{"formula": "GeSi₂O₆", "sg": "C222", "case": "under 6 GPa", "xc": "r2SCAN+rVV10", "calculated E_gap [eV]": 5.06}
{"formula": "Mg2PCl", "sg": "R3m", "case": "+1.2% biaxial strain in the (0001) plane", "xc": "PBE", "strain perpendicular to the (0001) plane [%]": -1.336}
{"formula": "AlN", "sg": "F-43m", "case": "at 3 GPa", "xc": "PW91", "calculated E_gap [eV]": 3.35, "lab value": "AlN (zincblende, F-43m) at ambient pressure: band gap 5.4 eV (0 K)"}
{"formula": "Al₂NP", "sg": "P3m1", "xc": "PBEsol", "lowest optical-branch frequency at the BZ center (negative for an imaginary mode) [cm⁻¹]": 144.5}
{"formula": "Ga3AlAs4", "sg": "Cm", "case": "-3% biaxial strain in the (010) plane", "xc": "GFN1-xTB (tight binding)", "strain energy [meV/atom]": 14.59, "average in-plane stress (σ_xx + σ_yy)/2 (tensile > 0) [GPa]": -3.252}
{"formula": "Sn₂GaV₄Nb", "sg": "I4/mcm", "xc": "PBE", "lattice parameter along the a axis [Å]": 10.29, "lattice parameter c [Å]": 4.965}
{"formula": "CuPt-ordered GaInP₂", "sg": "R3m", "case": "+1.5% biaxial (0001) strain at constant perpendicular cell length", "xc": "GFN1-xTB (tight binding)", "remark": "without LO-TO splitting", "highest phonon wavenumber at q = 0 (without LO–TO splitting) [cm⁻¹]": 330, "lab value": "unstrained GaInP2 (alloy, F-43m): highest zone-centre phonon 372 cm⁻¹ (infrared transmission)"}
{"formula": "cubic AlLaO₃", "sg": "Pm3̄m", "case": "+1% biaxial (001) strain at constant perpendicular cell length", "xc": "PBE+D3(BJ)", "calculated E_g (direct) [eV]": 3.536, "lab value": "unstrained AlLaO3 (perovskite, R-3c): band gap 5.6 eV"}
{"formula": "TiSiO₄", "sg": "I4₁md", "xc": "PBEsol", "remark": "without LO-TO splitting", "highest phonon wavenumber at q = 0 (without LO–TO splitting) [cm⁻¹]": 874}
{"formula": "InGaAl2O6", "sg": "R3", "xc": "HSE06@PBE", "calculated E_gap [eV]": 4.93}
{"formula": "Ruddlesden-Popper Sr3Mo2O7", "sg": "I4/mmm", "xc": "RPBE", "cell volume per atom [Å3/atom]": 14.1}
{"formula": "Co₅Ge₃C", "sg": "P6₃/mcm", "xc": "PBE", "cell volume per atom [Å3/atom]": 11.4}
{"formula": "ZrHfO₄", "sg": "P4/mmm", "xc": "SevenNet-l3i5 (machine-learned potential)", "heat of formation [eV per atom]": -3.37}
{"formula": "CoRuTa4", "sg": "P4/mmm", "xc": "r2SCAN", "total magnetic moment per atom [Bohr magnetons per atom]": 0.20}
{"formula": "Sr3V2O8", "sg": "R-3m", "xc": "LDA", "mean clamped-ion dielectric constant": 3.923, "orientationally averaged refractive index in the long-wavelength limit": 1.981, "n_e − n_o": 0.011}
{"formula": "PbGePAs", "sg": "R3m", "xc": "rev-vdW-DF2", "cell volume per atom [Å3/atom]": 24.6}